Simulation summary

- cubic BaZrO3: G₀W₀@r2SCAN, before the exciton theoretical band gap by G0W0, before the exciton 5.16 eV
- Sc2Fe3Ga in R-3m: DFT-r2SCAN volume 15 Å³ per atom
- CaCuIn5 in P4/mmm: DFT-r2SCAN resistivity at 300 K of a square wire 8 nm wide in r2SCAN, with any correction for spin-orbit coupling 30.2 μΩ cm, Drude lifetime of the electrons at 300 K in r2SCAN, with any correction for spin-orbit coupling 7.1 fs, phonon-limited resistivity at 77 K by Ziman's formula in r2SCAN, with any correction for spin-orbit coupling 3.41 μΩ cm, plasma energy in r2SCAN, with any correction for spin-orbit coupling 6.62 eV, rise of the phonon-limited resistivity with temperature at 300 K in r2SCAN, with any correction for spin-orbit coupling 0.343 % per K, ratio of the highest to the lowest resistivity by direction in r2SCAN, with any correction for spin-orbit coupling 1.26
- CaCdSi2P4 in I-4: r2SCANh theoretical band gap 1.7 eV
- CaSn4Te5 in R-3m, temperature: 300: Boltzmann equation in r2SCAN+rVV10 mean lattice thermal conductivity in r2SCAN with dispersion forces at 300 K 1.06 W/(m K), lattice thermal conductivity in its worst direction at 300 K by the Boltzmann equation in r2SCAN 0.93 W/(m K), ratio of the best direction's lattice thermal conductivity to the worst's at 300 K by the Boltzmann equation in r2SCAN 1.20, mean width of the phonons, as a share of their frequency, at 300 K by the Boltzmann equation in r2SCAN 4.59 %, share of the lattice thermal conductivity that is tunnelling between modes at 300 K by the Boltzmann equation in r2SCAN 33.60 %
- Ga2AlN3 in Imm2: G0W0 with spin-orbit coupling theoretical band gap 4.2 eV [expt.: Ga2AlN3 (alloy, P63mc): band gap 4.09 eV (film, photoluminescence peak)]
- CsScTe2 in R-3m, (10-17) face: DFT-r2SCAN surface energy 0.3 J/m²
- V2Mn3Ga in P-3m1: DFT-r2SCAN energy of formation -0.3 eV per atom